DFT results

Q: What does PBEsol give for Ge1 Se1 U1 (I4/mmm, tetragonal) (+1.5% uniaxial strain along [001])?
A: The volume per atom is 20.6 Å³ per atom.
Measurements on unstrained Ge1 Se1 U1 (I4/mmm) find a volume of 21.87 Å³/atom (diffraction).

Task: estimate the PET-OMAD-S (machine-learned potential) result for Mo5 Ta2 (C2/m, monoclinic).
Answer: E_form -0.13 eV atom⁻¹

Q: What does HSE06+D3(BJ) give for C₃₂H₃₀O₈S₂ (P1̄, triclinic) (at 1 GPa) (remark: doubtful: the cell isn't fully relaxed)?
A: The calculated energy band gap is 1.24 eV.

Q: What does evGW0@r²SCAN give for Mg2 Se4 Sn1 (I4̄2m, tetragonal)?
A: The calculated E_g (direct) is 3.516 eV.

Task: estimate the PBEsol result for B1 Mg2 Pt4 (Cmmm, orthorhombic).
Answer: E_form -0.59 eV atom⁻¹

Q: What does r²SCAN+rVV10 give for BaMg6Cu2Au2 (Amm2) (remark: doubtful: it includes the strain energy of another functional's geometry)?
A: The E_form is -0.29 eV atom⁻¹.

Task: estimate the HSE06 result for Al4 As3 In3 P4 (R3m, rhombohedral) (at 6 GPa).
Answer: calculated energy band gap 1.12 eV

Task: estimate the rVV10 result for ordered V₂NbMo₀.₅W₀.₅Te₈ (Amm2, orthorhombic).
Answer: cell parameter a 13.88 Å, b 7.328 Å, lattice parameter c 12.69 Å, density 6.973 g cm⁻³ and mean distance to the closest neighbouring atom 2.761 Å

Task: estimate the BEEF-vdW result for Sn2PbTe3 (C2/c).
Answer: volume per atom 34.9 Å³ per atom

Task: estimate the r2SCAN result for Cd1 Pb6 S7 (I4/mmm, tetragonal) (-0.5% biaxial strain in the (001) plane).
Answer: volume per atom 25.8 Å³ per atom

Q: What does MACE-MPA-0 (machine-learned potential) give for Sc4AsTe4 (I4/m)?
A: The G_Hill is 31.02 GPa, the aggregate Young's modulus Y (VRH) is 75.90 GPa, the c11 is 87.87 GPa, the c12 is 21.47 GPa, the c13 is 19.31 GPa and the c33 is 118.6 GPa.

Task: estimate the r²SCAN+rVV10 result for Mo2SnS6 (P-3m1).
Answer: volume per atom 19.5 Å³ per atom

Q: What does CHGNet 0.3.0 (machine-learned potential) give for monoclinic Pt₃Si (+1.5% biaxial strain in the (001) plane, other dimensions held)?
A: The E_strain is 7.846 meV/atom and the mean in-plane stress (negative in compression) is 5.669 GPa.

Q: What does r2SCAN give for Mo1 Pt4 V1 (Pmmm, orthorhombic)?
A: The E_form is -0.49 eV atom⁻¹.

Task: estimate the LDA result for ordered AgIn₀.₅Ga₀.₅Se₂ (P3̄m1, trigonal).
Answer: volume per atom 25.1 Å³ per atom

Task: estimate the r2SCAN result for ordered MgS₀.₂₅Se₀.₅Te₀.₂₅ (C222, orthorhombic) (-1.6% uniaxial strain along [001]).
Answer: volume per atom 26.8 Å³ per atom

Task: estimate the EAM (force field) result for Fe3PtPdNi7 (Pmmm).
Answer: G_Hill 53.49 GPa, aggregate Young's modulus Y (VRH) 144.6 GPa, polycrystalline Poisson's ratio ν (Hill average) 0.351, speed of sound (longitudinal, polycrystalline) 4.726 km s⁻¹, transverse elastic wave velocity in the polycrystal 2.263 km s⁻¹ and elastic Debye temperature θ_D 334.1 K

Task: estimate the r²SCAN0 result for Br1 I2 Pt1 (C2/c, monoclinic) (+2% biaxial strain in the (001) plane).
Answer: calculated E_g (direct) 1.854 eV

Task: estimate the PET-OMat-S (machine-learned potential) result for Ta2 W7 (P3̄m1, trigonal).
Answer: bulk modulus B 271 GPa

Task: estimate the r²SCAN+rVV10 result for Cd1 Hg2 Te3 (P3̄m1, trigonal).
Answer: volume per atom 27.6 Å³ per atom

Task: estimate the rVV10 result for C₁₈H₁₀Cl₂O₂S₂ (P1̄, triclinic) (at 4 GPa) (remark: doubtful: the cell isn't fully relaxed).
Answer: calculated E_g (direct) 1.114 eV
Experimentally, C18H10Cl2O2S2 (P-1) at ambient pressure has an optical gap of 2.08 eV (295 K, optical spectroscopy).

Q: What does PBEsol+DMFT give for CrV2MoN4 (P-3m1)?
A: The highest long-lived on-site d-electron moment in the paramagnetic (PM) phase is 0.579 μ_B, the largest instantaneous d-shell moment m_inst is 1.953 μ_B and the m*/m_band is 1.441.

Task: estimate the AM05 result for FeGe2 (P4/mmm) (no spin) (remark: doubtful: it includes the strain energy of another functional's geometry).
Answer: ΔE relative to the FM-initialized calculation 0.95 meV per Fe atom

Task: estimate the HSE06 result for In1 O4 V1 (Cmcm, orthorhombic).
Answer: cell parameter a 5.720 Å, b 8.582 Å, lattice parameter c 6.661 Å, density 4.668 g cm⁻³, mean distance to the closest neighbouring atom 1.766 Å and distance from indium to the closest atom in its first coordination shell 2.135 Å
When it is measured, a = 5.758, b = 8.53, c = 6.587 Å (powder X-ray diffraction, on the paper's own axes). When In1 O4 V1 (phase not stated) is measured, the density is 4.61 g/cm³ (crystalline phase).

Task: estimate the PBEsol result for Cs2NiBr5 (P4/mmm).
Answer: calculated energy band gap 0.22 eV

Q: What does PBEsol give for Hf3ScGe4Sb4 (Fmm2)?
A: The volume per atom is 20.3 Å³ per atom.

Task: estimate the r²SCAN+rVV10 result for Au2 Cr1 (I4/mmm, tetragonal) (+2.4% uniaxial strain along [001]).
Answer: total magnetic moment per atom 0.00 μB/atom

Q: What does r2SCAN give for ordered Cd₀.₂₅Hg₀.₇₅S (P4̄3m, cubic)?
A: The E_form is -0.37 eV atom⁻¹.

Task: estimate the PBEsol result for ordered Hg₀.₄Cd₀.₆Se₀.₈Te₀.₂ (Imm2, orthorhombic).
Answer: E_form -0.38 eV atom⁻¹

Q: What does BEEF-vdW give for cubic ScB₁₂ (at 1.5 GPa)?
A: The volume per atom is 7.8 Å³ per atom.
As measured, ScB12 (Fm-3m) at ambient pressure has a volume of 7.80 Å³/atom (diffraction).

Q: What does LC-ωPBE give for Cd2 Pb1 Se1 Te2 (P3m1, trigonal) (at 0.5 GPa)?
A: The calculated E_g (direct) is 5.471 eV.

Q: What does r2SCAN give for N2 Nb1 Ru1 Zr1 (R3m, rhombohedral) (-3% uniaxial strain along [0001])?
A: The ⟨ε_⊥⟩ is 0.804 %.